Simulation summary

Within DFT (r2SCAN), a (010) slab of ordered CdSe0.2Te0.8 (Imm2) (film thickness 11.3 Å) is found to have a calculated minimum direct band gap of 1.566 eV. Experimentally, bulk CdSe0.2Te0.8 (alloy, F-43m) has a band gap of 1.43 eV (photoluminescence). Cl substituting for Se (site 2 of 2) in Mg2Cd2Se3Te (C2) (1 in 12) was studied in PBEsol+D3(BJ), where its calculated largest energy gap near the Fermi level equals 1.368 eV and its calculated energy gap between occupied and unoccupied states equals 0.000 eV.